First-principles data

cadmoselite (cadmium selenide) by PBEsol (remark: doubtful: it includes the strain energy of another functional's geometry) => energy relative to the NiAs type structure -122.8 meV/atom
3R-tantalum diselenide by HSE06+D3(BJ) => volume 20.4 Å³ per atom; vs experiment: TaSe2 (P63/mmc): volume = 21.67 Å³/atom (diffraction)
ordered PbZr0.5Ti0.5O3 in #123 by rSCAN (remark: doubtful) => electron effective mass 0.81 electron masses
Nb7Cr in #139 by r²SCAN => volume 17.2 Å³ per atom